Q: What does DFT-PBEsol give for Na2ScInBr6 (R3, #146) (remark: without LO-TO splitting)?
A: The highest zone-center phonon frequency is 230 cm⁻¹.

Task: estimate the hybrid DFT (HSE06) result for Ti3Rh (Fm-3m, #225) (remark: not the ground state; without LO-TO splitting).
Answer: highest zone-center phonon frequency 250 cm⁻¹

Q: What does optB88-vdW give for Mg2NiAu3 (R-3m) (remark: without LO-TO splitting)?
A: The highest zone-center phonon frequency is 288 cm⁻¹.

Task: estimate the DFT-PBEsol result for TaZrMo2P4 (Pmm2) (remark: without LO-TO splitting).
Answer: highest zone-center phonon frequency 428 cm⁻¹

Task: estimate the PET-OMAD-S (machine-learned potential) result for CdO (cadmium(II) oxide) (Fm-3m, #225) (+1.6% biaxial strain in (001), no Poisson relaxation) (remark: without LO-TO splitting).
Answer: highest zone-center phonon frequency 263 cm⁻¹
Experiment gives unstrained CdO (rocksalt, Fm-3m) a highest zone-centre phonon of 262 cm⁻¹ (infrared measurements).

Q: What does DFT-PBEsol give for La2AgIn3 (P3m1, #156) (remark: without LO-TO splitting)?
A: The highest zone-center phonon frequency is 157 cm⁻¹.

Q: What does hybrid DFT (HSE06) give for TaTi2Al4 (I4/mmm, #139) (remark: without LO-TO splitting)?
A: The highest zone-center phonon frequency is 461 cm⁻¹.

Q: What does DFT (r2SCAN) give for ordered Mg0.75Cd0.25Se (Cmmm, #65) (remark: without LO-TO splitting)?
A: The highest zone-center phonon frequency is 303 cm⁻¹.

Q: What does DFT-PBEsol give for Sc2TeSe3 (P1) (-3% biaxial strain in the (010) plane) (remark: without LO-TO splitting)?
A: The highest zone-center phonon frequency is 290 cm⁻¹.

Task: estimate the PET-MAD-S 1.6 (machine-learned potential) result for half-Heusler LiAlSn (remark: without LO-TO splitting).
Answer: highest zone-center phonon frequency 282 cm⁻¹

Task: estimate the PET-OMAD-S (machine-learned potential) result for Ge3Pb5 (P-43m, #215) (remark: without LO-TO splitting).
Answer: highest zone-center phonon frequency 173 cm⁻¹

Task: estimate the DFT-PBEsol result for HfNb2TaC4 (P2/m, #10) (remark: without LO-TO splitting).
Answer: highest zone-center phonon frequency 699 cm⁻¹

Q: What does DFT-PBEsol give for Zr4CoCu (Cmmm) (remark: without LO-TO splitting)?
A: The highest zone-center phonon frequency is 225 cm⁻¹.

Q: What does PET-OMAD-S (machine-learned potential) give for Zn3Al2 (I4/mmm, #139) (remark: without LO-TO splitting)?
A: The highest zone-center phonon frequency is 239 cm⁻¹.

Task: estimate the DFT-PBEsol result for zinc-blende gallium(III) nitride (F-43m, #216) (under +3% shear between [110] and [001]) (remark: without LO-TO splitting).
Answer: highest zone-center phonon frequency 543 cm⁻¹
In experiments on unstrained GaN (F-43m), the highest zone-centre phonon is 552 cm⁻¹.

Q: What does hybrid DFT (HSE06) give for B2 ruthenium monosilicide (under uniaxial strain of -3.6% in the [111] direction, other dimensions fixed) (remark: without LO-TO splitting)?
A: The highest zone-center phonon frequency is 326 cm⁻¹.

Q: What does r2SCAN+D3(BJ) give for Mo3SSe4Te (Cm, #8) ((100) biaxial strain, ε = -1.2%) (remark: without LO-TO splitting)?
A: The highest zone-center phonon frequency is 403 cm⁻¹.

Q: What does HSE06+D3 give for InTe (indium monotelluride) (P-3m1, #164) (remark: without LO-TO splitting)?
A: The highest zone-center phonon frequency is 207 cm⁻¹.

Task: estimate the PET-OMat-S (machine-learned potential) result for Co2MnSb (Fm-3m, #225) (at the lattice parameters of Co2MnGa) (remark: without LO-TO splitting).
Answer: highest zone-center phonon frequency 306 cm⁻¹

Q: What does DFT (LDA) give for Sr2Ge (distrontium germanide) (Fm-3m, #225) (remark: without LO-TO splitting)?
A: The highest zone-center phonon frequency is 123 cm⁻¹.

Q: What does MACE-MPA-0 (machine-learned potential) give for Cs2AuAs (Cmcm, #63) (remark: doubtful: it relaxed to a cell whose proportions differ from the given one's by over 8%; without LO-TO splitting)?
A: The highest zone-center phonon frequency is 194 cm⁻¹.

Task: estimate the DFT-PBEsol result for CsSiS3 (P-1, #2) (uniaxially strained by +0.75% along [100]) (remark: without LO-TO splitting).
Answer: highest zone-center phonon frequency 548 cm⁻¹

Task: estimate the DFT (r2SCAN) result for A15 tungsten (remark: without LO-TO splitting).
Answer: highest zone-center phonon frequency 249 cm⁻¹

Task: estimate the B3LYP result for wolframite-type gallium tantalate (remark: without LO-TO splitting).
Answer: highest zone-center phonon frequency 832 cm⁻¹

Q: What does vdW-DF-cx give for Ir3Mg (Cmmm) (remark: without LO-TO splitting)?
A: The highest zone-center phonon frequency is 340 cm⁻¹.

Q: What does r2SCAN+D3(BJ) give for TlCl2Br (Cm, #8) (1.5 GPa) (remark: without LO-TO splitting)?
A: The highest zone-center phonon frequency is 249 cm⁻¹.

Task: estimate the DFT-PBEsol result for Tl2SeSO5 (P1) (on the lattice of Cs2SeSO5) (remark: without LO-TO splitting).
Answer: highest zone-center phonon frequency 1051 cm⁻¹

Q: What does MACE-MPA-0 (machine-learned potential) give for Pd4Ni (I4/mmm, #139) (uniaxially strained by -1% along [110]) (remark: without LO-TO splitting)?
A: The highest zone-center phonon frequency is 221 cm⁻¹.

Task: estimate the PBE0-1/3+SOC result for ordered Cs0.5Rb0.5GeF3 (Pm, #6) (remark: without LO-TO splitting).
Answer: highest zone-center phonon frequency 576 cm⁻¹

Q: What does Stillinger-Weber (force field) give for Zn3Se2Te (Imm2, #44) (remark: without LO-TO splitting)?
A: The highest zone-center phonon frequency is 324 cm⁻¹.

Task: estimate the DFT (r2SCAN) result for C-type lutetium pyrosilicate (16 GPa) (remark: without LO-TO splitting).
Answer: highest zone-center phonon frequency 1153 cm⁻¹

Q: What does DFT-PBEsol give for Cs4Cu3Ag (Pmm2) (+2% biaxial strain in the (001) plane, other dimensions held) (remark: without LO-TO splitting)?
A: The highest zone-center phonon frequency is 215 cm⁻¹.